{"formula": "Be1 Ge1 Ru2", "sg": "P4/mmm", "xc": "r2SCAN+rVV10", "magnetic moment [μB per atom]": 0.00}
{"formula": "FeCo2", "sg": "P4/mmm", "xc": "DFT (r2SCAN)", "magnetization μ_0M (r2SCAN) [T]": 2.29, "anisotropy field μ0H_A (self-consistent r2SCAN) [T]": -0.7, "self-consistent r2SCAN energy-product limit [kJ/m³]": 0, "magnetic hardness parameter κ (self-consistent r2SCAN)": 0.00}
{"formula": "Cu3 Na1 O12 Ti4", "sg": "Im-3", "xc": "DFT (r2SCAN)", "formation energy from the elements [eV/atom]": -2.37}
{"formula": "Be1 N2 Ti4", "sg": "Cmcm", "xc": "PBEsol+DMFT at 600 K with a fixed double counting, paramagnetic", "gap in the paramagnetic DMFT spectral function [eV]": 0.0, "mass renormalisation factor within DMFT": 1.17, "linear specific-heat coefficient γ (DMFT, per f.u.) [mJ/(mol K²)]": 7.4, "maximum DMFT instantaneous local moment √⟨m_z²⟩ [Bohr magnetons]": 1.60, "max. long-lived local moment m_z (DMFT, PM phase) [Bohr magnetons]": 0.12}
{"formula": "(11-20) Co2 Fe7 surface", "sg": "P-3m1", "xc": "DFT (r2SCAN)", "surface formation energy [J/m²]": 2.60}
{"formula": "K2NaCl3", "sg": "P-3m1", "xc": "r2SCAN+rVV10", "mass per unit volume [g cm⁻³]": 2.11, "ΔE vs. competing phases [meV atom⁻¹]": 16, "energy of cohesion [eV/atom]": 3.38}
{"formula": "C49 TiSi2", "sg": "Cmcm", "xc": "DFT (r2SCAN)", "shear modulus of elasticity [GPa]": 116, "Young's modulus [GPa]": 270, "measured": "TiSi2 (C49, Cmcm): Young's modulus = 142 GPa (film, wafer curvature); TiSi2 (Fddd): shear modulus = 116.9 GPa (single crystal, Hill average of Nakamura's measured elastic constants)"}
{"formula": "(110) Cs2 Hg3 I8 surface", "sg": "Cm", "xc": "DFT (r2SCAN)", "surface formation energy [J/m²]": 0.07}
{"formula": "(0001) Hf5 Si3 surface", "sg": "P6_3/mcm", "case": "terminated at a different atomic plane", "xc": "DFT (r2SCAN)", "E_vac − E_F [eV]": 3.41}
{"formula": "(1-11) Bi4 Fe3 Mn1 O12 surface", "sg": "P1", "xc": "DFT (r2SCAN)", "surface formation energy [J/m²]": 0.79}
{"formula": "ordered Mg0.8Zn0.2S", "sg": "R3m", "xc": "GW (G0W0 from r2SCAN)", "calculated energy gap [eV]": 4.47}
{"formula": "Gd3SbO3", "sg": "C2/m", "xc": "DFT (r2SCAN)", "magnetic moment [μB per atom]": 0.00}
{"formula": "Ba2 Pd3 Si5", "sg": "Ibam", "xc": "DFT (r2SCAN)", "magnetic moment [μB per atom]": 0.00}
{"formula": "Mg1 O3 V1", "sg": "P-1", "xc": "hybrid DFT (HSE06)", "calculated energy gap [eV]": 3.00}
{"formula": "ordered MgSe0.5S0.5", "sg": "P-4m2", "xc": "r2SCAN's bands and phonons, by Fröhlich's formula", "Fröhlich coupling constant α of the more strongly coupled carrier (r2SCAN phonons)": 1.9}
{"formula": "La1 Si5", "sg": "C2/m", "xc": "DFT (r2SCAN)", "volume [Å^3/atom]": 21.0}